Computed values

Crystal & Symmetry & Method & Volume [Å3/atom] & measured \\
\hline
orthorhombic Co1 Ga1 Mn2 & #44 & DFT (r2SCAN) & 13.1 & - \\
ScGaN2 & Pna21 & hybrid DFT (HSE06) & 12.7 & - \\
orthorhombic Cs1 N1 & #71 & DFT (r2SCAN) & 30.1 & - \\
monoclinic Ge1 Na1 O5 Ta1 & #15 & r2SCAN+rVV10 & 12.6 & volume 12.84 Å³/atom (diffraction) \\
cubic C1 In1 Tb3 & #221 & DFT (r2SCAN) & 24.1 & - \\
MnRhGe4 & I4/mcm & DFT (r2SCAN) & 16.3 & - \\
orthorhombic B4 Eu1 Ru1 & #55 & DFT (r2SCAN) & 10.4 & - \\
cubic Bi1 Ni1 Se1 & #198 & r2SCAN+rVV10 & 19.7 & - \\
Ga & C2/c & DFT (r2SCAN) & 18.1 & volume 18.54 Å³/atom (248 K, diffraction) \\
Ac5GeTe4 & I4/m & DFT (PBEsol) & 35.7 & - \\
orthorhombic Ag2 Bi1 O3 & #34 & DFT (r2SCAN) & 15.2 & volume 15.10 Å³/atom (diffraction) \\
orthorhombic ordered Hg0.25Cd0.75O & #31 & DFT (r2SCAN) & 16.6 & - \\
orthorhombic Ca1 Y1 Zn10 & #47 & DFT (r2SCAN) & 16.8 & - \\
tetragonal Al2 B1 Re2 Th1 & #123 & DFT (r2SCAN) & 16.9 & - \\
ScSCl & Pmmn & r2SCAN+rVV10 & 23.0 & - \\
orthorhombic S1 Zr3 & #63 & DFT (r2SCAN) & 19.6 & - \\